DFT results

α-B, ε$_{biax}$ = -0.8% in the (10$\bar{1}$0) plane | PET-OMAD-S (machine-learned potential) | volume per atom 7.1 Å^3/atom [lab value: unstrained B (R-3m): volume 7.32 Å³/atom (diffraction)]
sulvanite Cu3NbS4 (P-43m) | DFT (PBE) | volume per atom 21.2 Å^3/atom [lab value: volume 20.80 Å³/atom (294 K, diffraction)]
IrO$_{2}$ (P4$_{2}$/mnm), ε$_{biax}$ = -1.2% in the (001) plane | DFT (PBE) | volume per atom 10.6 Å^3/atom [lab value: unstrained IrO2 (P42/mnm): volume 10.68 Å³/atom (diffraction)]
MoZn$_{3}$ (P6$_{3}$/mmc) | DFT (PBEsol) | volume per atom 13.9 Å^3/atom
ZrTaC$_{2}$ (P4/mmm) | PW91 | volume per atom 12.0 Å^3/atom
Na$_{3}$Y$_{2}$LuS$_{6}$ (C2/m) | DFT (LDA) | volume per atom 20.9 Å^3/atom
Ag | MEAM (force field) | volume per atom 16.9 Å^3/atom [lab value: volume 17.05 Å³/atom (293 K, diffraction)]
RuIrAgCu (P3m1) | revPBE | volume per atom 14.8 Å^3/atom
hexagonal NiSb | MACE-MPA-0 (machine-learned potential) | volume per atom 17.7 Å^3/atom [lab value: volume 17.22 Å³/atom (diffraction)]
PtCoNiAl3 (P4mm) | SevenNet-0 (machine-learned potential) | volume per atom 12.8 Å^3/atom
KAs$_{4}$O$_{6}$I (P6/mmm) | DFT (r2SCAN) | volume per atom 18.8 Å^3/atom [lab value: volume 18.45 Å³/atom (diffraction)]
WSTe (F-43m) | DFT (LDA) | volume per atom 21.4 Å^3/atom
In$_{2}$AlNP$_{2}$ (Imm2) | DFT (r2SCAN) | volume per atom 19.8 Å^3/atom
delafossite AgInO$_{2}$, ε$_{biax}$ = +1.5% in the (0001) plane | DFT (PBEsol) | volume per atom 14.9 Å^3/atom [lab value: unstrained AgInO2 (R-3m): volume 14.63 Å³/atom (diffraction)]
Sr$_{2}$ZnN$_{2}$ (I4/mmm) | DFT (r2SCAN) | volume per atom 19.1 Å^3/atom [lab value: volume 19.24 Å³/atom (diffraction)]
ScAlN$_{2}$ (P$\bar{4}$m2), ε$_{biax}$ = -0.75% in the (100) plane | DFT (PBE) | volume per atom 12.5 Å^3/atom
KYS$_{2}$ (R$\bar{3}$m), P = 4 GPa | DFT (PBE) | volume per atom 24.3 Å^3/atom [lab value: KYS2 (R-3m) at ambient pressure: volume 25.54 Å³/atom (293 K, diffraction)]
Ge$_{2}$SiC (P$\bar{4}$m2), -2% [001] uniaxial strain | DFT (r2SCAN) | volume per atom 16.2 Å^3/atom
TiP-type ZrAs (P6$_{3}$/mmc), P = 4 GPa | PET-OMat-S (machine-learned potential) | volume per atom 20.0 Å^3/atom [lab value: ZrAs (P63/mmc) at ambient pressure: volume 20.16 Å³/atom (diffraction)]
TiSiC$_{2}$ (P$\bar{4}$m2), ε$_{biax}$ = -3% in the (110) plane | DFT (PBEsol) | volume per atom 11.3 Å^3/atom
face-centered cubic Pb | SevenNet-0 (machine-learned potential) | volume per atom 32.0 Å^3/atom [lab value: volume 30.33 Å³/atom (diffraction)]
SnSi$_{3}$ (P3m1), ε$_{biax}$ = -1.6% in the (0001) plane | RPBE | volume per atom 23.8 Å^3/atom
ScY$_{2}$AlN$_{4}$ (Cmmm) | DFT (LDA) | volume per atom 12.1 Å^3/atom
AlNbO4 (C2/c) | DFT (LDA) | volume per atom 9.2 Å^3/atom